Task: estimate the DFT-PBEsol result for InGaAlAs3 in Pmm2.
Answer: polycrystalline longitudinal sound velocity 4.770 km/s, isotropic aggregate V_S 2.676 km/s and Debye temperature from elastic wave velocities 305.6 K

Experiment gives AuCu (P4/mmm) a volume of 14.39 Å³/atom (diffraction).
Task: estimate the DFT-r2SCAN result for AuCu in C2/m.
Answer: mean atomic volume 15 Å3/atom

Q: What does DFT-PBEsol give for RbPbH2 in C2 (remark: without LO-TO splitting)?
A: The top zone-centre optical mode is 1388 cm-1.

Task: estimate the DFT-r2SCAN result for ordered Zr0.5Ti0.5Ge0.5Si1.5 in C2.
Answer: cell parameter a 4.999 Å, unit-cell edge length b 8.589 Å, lattice constant c 5.065 Å, D_calc 5.193 g/cm^3, avg. NN distance r_NN 2.615 Å and average distance from Zr to its 10 nearest neighbors 2.789 Å

Q: What does optB88-vdW give for ZrPtSSe3 in P3m1?
A: The mean atomic volume is 24 Å3/atom.

Task: estimate the DFT-HSE06 result for La2ZnSi in Fm-3m.
Answer: density of states within about 0.2 eV of the Fermi energy 0.470 states/eV per atom and mean magnitude of the group velocity on the Fermi surface 5.239 10⁵ m/s

Q: What does DFT-PBEsol give for ScZr4Ga in Cmmm?
A: The lowest ω_opt(Γ) (< 0 if imaginary) is 63.37 cm-1.

Task: estimate the DFT-r2SCAN result for Ti2PtAl3 in R-3m (remark: without LO-TO splitting).
Answer: top zone-centre optical mode 545 cm-1

Task: estimate the optB86b-vdW result for ordered MgSe0.5Te0.5 in R3m (-3.6% biaxial strain in the (0001) plane, other dimensions held).
Answer: calculated min. direct gap 1.792 eV

Task: estimate the SevenNet-l3i5 (machine-learned potential) result for Ba2CdBi2 in Cmc21.
Answer: arithmetic mean of the Voigt and Reuss shear moduli 6.10 GPa, E_VRH 16.55 GPa, ω_max(Γ) of the simulation cell 90.36 cm-1, Poisson's ratio (Voigt–Reuss–Hill average) 0.358, polycrystalline longitudinal sound velocity 2.085 km/s and isotropic aggregate V_S 0.982 km/s

Q: What does DFT-r2SCAN give for Ba2AuO2Cl in R-3m (+2% biaxial strain in the (11-20) plane)?
A: The lowest ω_opt(Γ) (< 0 if imaginary) is 39.37 cm-1, the direction-averaged optical dielectric constant is 3.442 and the static refractive index n(0) averaged over directions is 1.855.

Q: What does evGW0@r2SCAN give for BaMgO2 in P4/nmm?
A: The calculated energy band gap is 4.6 eV.